Compound & Symmetry & Case & Method & Remark & Result & observed \\
\hline
SnPb$_6$S$_3$Se$_4$ & P1, #1 & neutral sulfur-on-selenium antisite defect (SSe) (site 1 of 4), supercell of 28 atoms & r²SCAN & - & computed widest band gap in the vicinity of the Fermi level 0.374 eV; computed electronic gap between occupied and empty levels 0.374 eV & - \\
Al8NP7 & P-4m2 & - & r2SCAN+D4 & - & computed widest band gap in the vicinity of the Fermi level 1.245 eV; computed electronic gap between occupied and empty levels 1.245 eV & - \\
Co$_2$CuAs$_2$O$_8$ & P$\bar{1}$, #2 & - & HSEsol & doubtful & computed widest band gap in the vicinity of the Fermi level 2.605 eV & - \\
ZrSnS3Se & P3m1 & Pb substituting for Sn (site 1 of 2), 1 in 6 & LC-ωPBE & - & computed widest band gap in the vicinity of the Fermi level 5.789 eV; computed electronic gap between occupied and empty levels 5.789 eV & - \\
MgO$_2$ & Pa$\bar{3}$, #205 & gold dopant on a magnesium site (AuMg), 1 out of 16 & r²SCAN & - & computed widest band gap in the vicinity of the Fermi level 2.226 eV; computed electronic gap between occupied and empty levels 0.000 eV & MgO2 (Pa-3): optical gap = 4.41 eV (nanostructure, UV-Vis absorption) \\
MgNa$_3$HP$_2$O$_8$ & P$\bar{1}$, #2 & germanium dopant on a phosphorus site (GeP), 1 out of 6 & GGA-PBEsol & - & computed widest band gap in the vicinity of the Fermi level 4.543 eV; computed electronic gap between occupied and empty levels 0.000 eV & - \\
La$_2$ZnCrO$_6$ & R$\bar{3}$, No. 148 & neutral lanthanum vacancy (V$_\text{La}$), calculated in a cell of 40 atoms & mBEEF & - & computed widest band gap in the vicinity of the Fermi level 0.775 eV; computed electronic gap between occupied and empty levels 0.000 eV & - \\
SnBiAgS$_4$ & Imma, #74 & gallium dopant on a tin site (GaSn), 1 out of 4 & SCAN+rVV10 & - & computed widest band gap in the vicinity of the Fermi level 0.392 eV; computed electronic gap between occupied and empty levels 0.000 eV & - \\
AgY$_2$NaSe$_4$ & P2/m, #10 & - & DD-PBE0 & - & computed widest band gap in the vicinity of the Fermi level 2.536 eV; computed electronic gap between occupied and empty levels 2.536 eV & - \\
InK$_4$Br$_5$ & I4/m, #87 & sulfur dopant on a bromine site (SBr) (next to 2 In and 4 K), 1 out of 20 & mBEEF & - & computed widest band gap in the vicinity of the Fermi level 2.316 eV; computed electronic gap between occupied and empty levels 0.527 eV & - \\
CdSiP2 & I-42d & Mo substituting for Cd, 1 in 10 & HISS & - & computed widest band gap in the vicinity of the Fermi level 1.633 eV; computed electronic gap between occupied and empty levels 1.633 eV & undoped CdSiP2 (I-42d): band gap = 2.2 eV \\
Cs$_2$GeSe$_4$ & P$\bar{1}$, #2 & neutral xenon interstitial (Xe$_\text{i}$), supercell of 28 atoms & DD-RSH-CAM & - & computed widest band gap in the vicinity of the Fermi level 3.517 eV; computed electronic gap between occupied and empty levels 3.517 eV & - \\
GaSF & - & Cd substituting for Ga in a sheet, 1 in 12 & HISS & - & computed widest band gap in the vicinity of the Fermi level 4.466 eV; total spin magnetic moment of the cell 1 μB; maximum local spin moment 0.294 μB & - \\
CrPSe4 & P-1 & - & HSE & - & computed widest band gap in the vicinity of the Fermi level 1.383 eV; computed electronic gap between occupied and empty levels 1.383 eV; maximum local spin moment 3.175 μB & - \\
Hg$_3$MgSe$_2$Te$_2$ & Pmm2, #25 & - & HSE & - & computed widest band gap in the vicinity of the Fermi level 0.410 eV; computed electronic gap between occupied and empty levels 0.410 eV & - \\
Bi$_2$Ag$_3$Rb$_2$Cs & R$\bar{3}$m, #166 & neutral rubidium-site vacancy (VRb), supercell of 32 atoms & HSE & - & computed widest band gap in the vicinity of the Fermi level 1.230 eV; computed electronic gap between occupied and empty levels 0.000 eV & - \\
PdSrF$_4$ & I4/mcm, #140 & lead dopant on a strontium site (PbSr), 1 out of 4 & DD-RSH-CAM & doubtful & computed widest band gap in the vicinity of the Fermi level 7.554 eV & - \\
M-TaGdO$_4$ & - & lanthanum dopant on a tantalum site (LaTa), 1 out of 4 & HSE & - & computed widest band gap in the vicinity of the Fermi level 3.352 eV; computed electronic gap between occupied and empty levels 1.868 eV; total spin magnetic moment of the cell 26 μB; maximum local spin moment 6.930 μB & - \\
RhNiF$_6$ & R$\bar{3}$, #148 & neutral fluorine-site vacancy (VF), supercell of 32 atoms & HISS & doubtful & computed widest band gap in the vicinity of the Fermi level 1.707 eV & - \\
PbAuNaTe$_2$ & P$\bar{1}$, #2 & strontium dopant on a lead site (SrPb), 1 out of 6 & HSE & - & computed widest band gap in the vicinity of the Fermi level 1.764 eV; computed electronic gap between occupied and empty levels 1.764 eV & - \\
FeLa$_2$NaO$_6$ & R$\bar{3}$, #148 & neutral iron-on-lanthanum antisite defect (FeLa), supercell of 30 atoms & r2SCANh & - & computed widest band gap in the vicinity of the Fermi level 2.345 eV; computed electronic gap between occupied and empty levels 2.345 eV; total spin magnetic moment of the cell 14 μB; maximum local spin moment 4.083 μB & - \\
Rb$_3$PoH & R$\bar{3}$m, #166 & - & r²SCAN & - & computed widest band gap in the vicinity of the Fermi level 2.634 eV; computed electronic gap between occupied and empty levels 2.634 eV & - \\
trirutile-type Bi$_2$MgO$_6$ & - & arsenic dopant on a bismuth site (AsBi), 25% As doping & HSE & doubtful & computed widest band gap in the vicinity of the Fermi level 1.192 eV & undoped Bi2MgO6 (P42/mnm): optical gap = 1.8 eV (diffuse reflectance) \\
monoclinic RuP$_4$ & - & - & HSE & - & computed widest band gap in the vicinity of the Fermi level 1.513 eV; computed electronic gap between occupied and empty levels 1.513 eV & band gap = 0.38 eV (r, CdP4 type, powder, 300 to 500 K, thermal gap, twice the resistivity activation energy, resistivity vs temperature) \\